Calculated properties

At the GGA-PBEsol level, UMo₂O₆ in C2/m, #12 shows a volume per atom of 13 A^3/atom.
According to GGA-PBEsol, CaGa₂P₂O₇ in R32, #155 has a volume per atom of 15 A^3/atom.
At the r²SCAN level, BaLaPd2P2 in C2/m shows a volume per atom of 23 A^3/atom.
At the r²SCAN level, IrRu₈ in C2/m, #12 shows a volume per atom of 14 A^3/atom.
At the HSE06 level, Rb6AsBi in P-6m2 shows a volume per atom of 48 A^3/atom.
At the GGA-PBEsol level, Hf5TiNi4Zn2 in I4/mmm shows a volume per atom of 16 A^3/atom.
At the r²SCAN level, Zn2GeTe4 in C2 shows a volume per atom of 30 A^3/atom.
At the PET-OMAD-S (machine-learned potential) level, Cd₆Se₅Te in P31m, #157 shows a volume per atom of 29 A^3/atom.
According to HSE06, Rb₂LiRhH₆ in P3̄m1, #164 has a volume per atom of 15 A^3/atom.
At the PET-OMat-S (machine-learned potential) level, Ta₂Nb₂As₇P in P1, #1 shows a volume per atom of 18 A^3/atom.
According to PET-MAD-S 1.6 (machine-learned potential), RbLiCl₂ in P4/nmm, #129 has a volume per atom of 26 A^3/atom.
At the GGA-PBEsol level, Y2SnN in P63/mmc shows a volume per atom of 20 A^3/atom.
According to AM05, K₂ICl in P4/mmm, #123 has a volume per atom of 40 A^3/atom.
At the GGA-PBEsol level, InAsSnS in R3m, #160 shows a volume per atom of 27 A^3/atom.
At the PET-OMat-S (machine-learned potential) level, SnGe₂Te₆ in C2/c, #15 shows a volume per atom of 34 A^3/atom.
According to GGA-PBEsol, HfZr₂Ru₃Ge₂Si in Amm2, #38 has a volume per atom of 16 A^3/atom.
According to MACE-MPA-0 (machine-learned potential), Li3CdTi4Al4Ga4 in Fmm2 has a volume per atom of 16 A^3/atom.
According to HSE06, BaAgPdZn2 in F222 has a volume per atom of 23 A^3/atom.
According to GGA-PBEsol, Ag₂CdSnTe₃Se in Cm, #8 has a volume per atom of 31 A^3/atom.
At the LDA level, Ca₂MgZnN in P4/mmm, #123 shows a volume per atom of 19 A^3/atom.
According to N12, CoSn₄ in Ccce, #68 has a volume per atom of 21 A^3/atom.
According to SevenNet-0 (machine-learned potential), ScTiNi in P6̄2m, #189 has a volume per atom of 17 A^3/atom.
According to r²SCAN, TiHg in P4/mmm, #123 has a volume per atom of 19 A^3/atom. In the lab, it shows a volume of 18.29 Å³/atom (diffraction).
At the r2SCAN+D3(BJ) level, LaI₃ in Cmcm, #63 shows a volume per atom of 39 A^3/atom.